At the HSE06 level, orthorhombic TlCrO3 in Pnma shows an atomic volume of 10.9 Å³/atom.
At the r²SCAN+rVV10 level, trigonal BaCa2Sb2 in P-3m1 shows an atomic volume of 38.5 Å³/atom.
According to r2SCAN, cubic Mo2Fe21C6 in Fm-3m has an atomic volume of 10.0 Å³/atom.
According to r2SCAN, skutterudite LaRu4Sb12 has an atomic volume of 23.9 Å³/atom.
At the rev-vdW-DF2 level, SrSb2 in P21/m shows an atomic volume of 31.4 Å³/atom.
According to r2SCAN, orthorhombic Sr2Zn3Si in Imm2 has an atomic volume of 24.3 Å³/atom.
In the lab, LuBi2O4Br (P4/mmm) shows a volume of 16.82 Å³/atom (diffraction). At the r2SCAN level, tetragonal LuBi2O4Br in P4/mmm shows an atomic volume of 17.1 Å³/atom.
At the r2SCAN level, monoclinic NiSnSb in P21/c shows an atomic volume of 20.7 Å³/atom.